First-principles data

| Formula | Space group | Case | expt. | Method | Remark | Result |
|---|---|---|---|---|---|---|
| stibioclaudetite (SbAsO3) | P21/c | Ge on As's site | - | r²SCAN+rVV10, against HSE06's band edges | - | defect's deepest level, from the nearer band edge 1.81 eV; defect's donor level, below the conduction-band bottom 2.69 eV; dopant acceptor level above the valence-band top 1.81 eV |
| Mg2GaAsN4 | Pmn21 | start: r²SCAN | - | G₀W₀@r²SCAN | - | least direct gap by G0W0 from r2SCAN 4.04 eV; excess of the least direct gap over the band gap by G0W0 from r2SCAN 0.02 eV |
| Pb4Zr3TiO12 | I4mm | O on Zr's site | - | the study of a defect (r²SCAN, against HSE06's band edges) | - | defect's formation energy in mid-gap, under the growth that favours it 4.31 eV |
| tantalum molybdenum oxide TaMoO$_5$ | C2/c | - | - | r²SCAN+U+rVV10 | - | magnetic moment 0.00 μB/atom |
| Hg7Cd24InSe32 | P-43m | - | - | r²SCAN+rVV10 | - | formation energy -0.61 eV/atom |
| 3R-indium(II) selenide | - | scheme: MBD-FI, parts: layers | - | HSE06+TS (on r²SCAN+rVV10's structures) | - | exfoliation energy in HSE06+TS 18.4 meV/Å² |
| bismuth zinc vanadium oxide BiZn$_2$VO$_6$ | P$\bar{1}$ | - | band gap = 2.4 eV (powder, diffuse reflectance) | DFT-r2SCAN | - | calculated band gap 3.01 eV |
| CaYRh2 | P4/mmm | - | - | r²SCAN+rVV10 | - | density 7.10 g/cm³; energy above competing phases 19 meV/atom; cohesive energy 5.16 eV/atom; states at Fermi level 0.35 per eV per atom |
| A15 Cr$_3$Ir | - | (211) face | - | DFT-r2SCAN | - | surface energy 2.35 J/m2 |
| dysprosium magnesium chromium sulfide DyMg$_2$Cr$_3$S$_8$ | R$\bar{3}$m | - | - | r²SCAN+rVV10 | 4f moments left out | magnetic moment 0.00 μB/atom |
| magnesium hafnium tantalum nitride Mg$_2$HfTa$_3$N$_6$ | P6$_3$/mcm | - | - | DFT-r2SCAN | - | volume 10.5 Å³/atom |
| SrGeO$_3$ (strontium metagermanate) | P$\bar{1}$ | - | SrGeO3 (cubic perovskite, Pm-3m): smallest direct gap = 3.5 eV | DFT-HSE06 | - | calculated least direct gap 5.25 eV |
| BiMgCrO5 | P21/c | - | - | DFT-HSE06 | - | calculated least direct gap 1.98 eV; calculated band gap with spin-orbit coupling 1.91 eV |
| barium silver germanide BaAg$_2$Ge$_2$ | I4/mmm | (110) face | - | DFT-r2SCAN | - | work function 3.49 eV |
| Ag$_2$HgSnTeSe$_3$ | Cm | - | - | derived from HSE06, and from the study of doping limits (r²SCAN+rVV10, against HSE06's band edges) | - | span between the two doping limits 0.38 eV |
| (110)-oriented Rb2HgSnTe4 surface | I-42m | - | - | HSE06, as a correction to r²SCAN+rVV10 | about 2.0 eV more on a face of like energy | ionisation energy by HSE06 3.57 eV; electron affinity by HSE06 at the most stable face 2.37 eV |